Computed values

compound; space group; case; measured; functional; magnetic moment per atom [Bohr magnetons per atom]
orthorhombic Rb2CuCl2Br2; Cmce; -; -; HSE06; 0.14
tetragonal ZrMn2B2; I4/mmm; (100) slab, d_slab = 8.4 Å; -; HISS; 1.40
orthorhombic RuBiO4; Cmcm; -; -; LDA; 0.02
orthorhombic Co2IrNi3GeSi5; Pmm2; -; -; revTPSS; 0.08
trigonal GdLa2O3; P-3m1; (10-10) slab, d_slab = 6.1 Å; -; HSEsol; 1.18
hexagonal MnCoGe; P-62m; -; MnCoGe (Pnma): saturation moment per atom 1.29 μB (polycrystal, 2 K, magnetometry to 7 T); PBEsol; 1.27
monoclinic FeCo2; C2/m; (001) slab, d_slab = 7.9 Å; -; HSE06; 2.34
FeCo2Pt; -; (100) film, about 7 Å thick, with Ru for the outermost Fe; -; HSE06; 1.79
orthorhombic Fe4PdNi5; Pmmm; (110) slab, d_slab = 6.1 Å; -; r2SCAN; 1.56
orthorhombic Fe3Al2B2; Cmmm; (110) slab, d_slab = 14.2 Å; -; HISS; 0.77
PdFeOTe; P4/nmm; (100) surface, 7.7 Å film; -; r2SCAN; 0.93
tetragonal Mn4RhCo3; I4/mmm; (100) slab, d_slab = 10.1 Å; -; HSE06; 2.68
tetragonal RhNiCu4; P4/mmm; (110) slab, d_slab = 3.6 Å; -; mBEEF; 0.32
tetragonal Cs2RuCl4Br2; I4/mmm; -; -; LDA; 0.22
cubic MnNiSn; F-43m; (110) slab, d_slab = 4.1 Å; -; HSE06; 1.47
orthorhombic cerium monosilicide; Pnma; (010) slab, d_slab = 3.8 Å; -; HSE06; 0.50
tetragonal CrNiN2; I-42d; -; -; LDA; 0.01
orthorhombic Ru3Co2Cu; Amm2; -; -; r2SCAN; 0.68
CrIr4; -; (110) surface slab, ~8 Å thick ({210} of the parent cubic lattice), outermost Ir replaced by Co; -; PBEsol; 0.40
IrCoNiAl3; Amm2; (010) surface, 8.2 Å film; -; HSE06; 0.26
GdCrO4; I41/amd; -; saturation moment per atom 1.312 μB (powder, 4 K, SQUID magnetometry at 9 T); HSE06; 1.33
tetragonal NdTeCl; P4/nmm; -; -; HSE06; 1.00
trigonal U2PN2; P-3m1; -; -; r2SCAN-L; 0.60
tetragonal FePd2Cu; P4/mmm; (110) slab, d_slab = 5.8 Å; -; PBEsol; 0.93